Computed values

* Pb1 Se1 Te2 Zn2 (Cm): DFT-PBEsol volume 30 Å³/atom
* As1 Br1 Pb1 Sr1 (Pmm2): PBE+D3(BJ) lowest zone-centre optic mode frequency (negative when imaginary) -30.84 cm⁻¹
* Al3 Cr1 O6 (R3): DFT-PBE volume 9 Å³/atom
* S1 Se1 Sn1, two-dimensional (2D) nanosheet: HSE06@PBE calculated energy gap 1.7 eV
* O6 Ru1 Sr2 Ta1 (P4/mmm): MACE-MPA-0 (machine-learned potential) lowest zone-centre optic mode frequency (negative when imaginary) 65.93 cm⁻¹
* La2 O2 Se1 (P-3m1): DFT-PBEsol volume 20 Å³/atom; vs observed: volume 20.44 Å³/atom (diffraction)
* BaSbCl (Cc), +0.5% uniaxial strain along [010]: DFT-PBEsol (remark: doubtful: the gap is so narrow that the bands may be crossed or inverted) calculated energy gap 0.0 eV
* As2 F12 Mn1 (I-42d): DFT-r2SCAN largest atomic spin magnetic moment 4.660 Bohr magnetons
* antifluorite Mg2Ge (Fm-3m): TPSS lowest zone-centre optic mode frequency (negative when imaginary) 208.5 cm⁻¹
* O4 Sc1 Ta1 (Cmc21), at 5 GPa: DFT-PBEsol (remark: doubtful) conduction-band effective mass 1.91 mₑ
* Au7 Ni1 (Fm-3m): EAM (force field) volume 16 Å³/atom
* ordered Cd0.4Zn0.6Se0.2Te0.8 (Imm2): PET-MAD-S 1.6 (machine-learned potential) (remark: without LO-TO splitting) maximum zone-center phonon frequency (no LO-TO splitting) 200 cm⁻¹
* Sr2TiSnO6 (P4/mmm): DFT-r2SCAN volume 13 Å³/atom
* Ge5Si (Imm2), -0.5% biaxial strain in the (001) plane: GFN1-xTB (tight binding) lowest zone-centre optic mode frequency (negative when imaginary) 63.93 cm⁻¹
* Al2 Ga1 N1 Sb2 (P3m1): DFT-r2SCAN formation energy per atom 0.0 eV/atom
* Au3 Pt1 Sn4 (P2/m): DFT-PBE N(E) within ~0.2 eV of EF 0.343 states/eV per atom
* ordered CoPtSi0.5Ge0.5 (P-6m2): DFT-PBEsol volume 13 Å³/atom
* B2 In1 N2 P1 (P3m1): rev-vdW-DF2 N(E) within ~0.2 eV of EF 0.131 states/eV per atom
* C1 Ge3 Si3 Sn1 (Amm2), -1% uniaxial strain along [010]: DFT-PBEsol N(E) within ~0.2 eV of EF 0.242 states/eV per atom
* Ba2 Nb1 O6 Ti1 (P4/mmm): DFT-PBEsol length of lattice vector a 4.027 angstrom, c-axis length 8.041 angstrom, crystal density 6.513 g cm⁻³, mean nearest-neighbor separation 2.166 angstrom, smallest first-neighbour distance of titanium 2.005 angstrom, maximum first-shell bond length around titanium 2.014 angstrom
* Hf1 Nb1 O8 Zr2 (I-42m): DFT-r2SCAN (remark: doubtful) N(E) within ~0.4 eV of EF 0.328 states/eV per atom
* ordered In0.2Ga0.2Al0.6N (R3m), -2% biaxial strain in the (0001) plane: DFT-PBE volume 12 Å³/atom
* MnCrF4 (Cmmm): PET-OMat-S (machine-learned potential) (remark: without LO-TO splitting) maximum zone-center phonon frequency (no LO-TO splitting) 477 cm⁻¹
* As1 O4 P1 (Pnma), -3% biaxial strain in the (100) plane: r2SCAN+D3(BJ) calculated direct gap Eg,dir 5.521 eV